Computed values

MgCuAl [Imma]
functional: r²SCAN
formation energy per atom: -0.21 eV/atom

Ag$_4$ZrIr$_3$(SO$_4$)$_8$ [P$\bar{1}$]
functional: r2SCANh
formation energy per atom: -1.27 eV/atom

CaRu$_2$Al$_2$B [P4/mmm]
functional: r²SCAN
formation energy per atom: -0.55 eV/atom

löllingite (FeAs$_2$)
functional: r2SCANh
formation energy per atom: -0.02 eV/atom
experiment: formation enthalpy -86 kJ/mol (powder, high-temperature calorimetry by Stolyarova)

ZnNi$_3$B$_4$O$_{10}$ [P1]
functional: r2SCAN+U
formation energy per atom: -2.09 eV/atom

half-Heusler MnCoSb
functional: r²SCAN
formation energy per atom: -0.14 eV/atom

Y$_3$ScO$_6$ [Ia$\bar{3}$]
functional: r²SCAN
formation energy per atom: -3.84 eV/atom

ZrCl [R$\bar{3}$m], non-spin-polarized
functional: r²SCAN
formation energy per atom: -1.53 eV/atom
experiment: ZrCl (R-3m): formation enthalpy -63 kcal/mol, or -1.37 eV/atom (single crystal, 298.15 K)

CaIn$_5$O$_8$ [R$\bar{3}$m]
functional: r²SCAN
formation energy per atom: -1.94 eV/atom

VPt$_2$Be [P4/mmm]
functional: r²SCAN
formation energy per atom: -0.74 eV/atom

Na3Ge3Mo2O12 [Ia-3d]
functional: r²SCAN
formation energy per atom: -1.96 eV/atom

Co$_2$NbSi [Fm$\bar{3}$m]
functional: r²SCAN
formation energy per atom: -0.36 eV/atom

Zn$_5$Te$_4$Se [Imm2]
functional: r2SCAN+rVV10
formation energy per atom: -0.58 eV/atom

BaLaGa$_3$O$_7$ [Cmm2]
functional: r²SCAN
formation energy per atom: -2.67 eV/atom

AuSbTe [C2/c]
functional: r2SCAN+rVV10
formation energy per atom: -0.12 eV/atom

Hg$_3$BeTe$_4$ [P$\bar{4}$3m]
functional: r2SCAN+rVV10
formation energy per atom: -0.21 eV/atom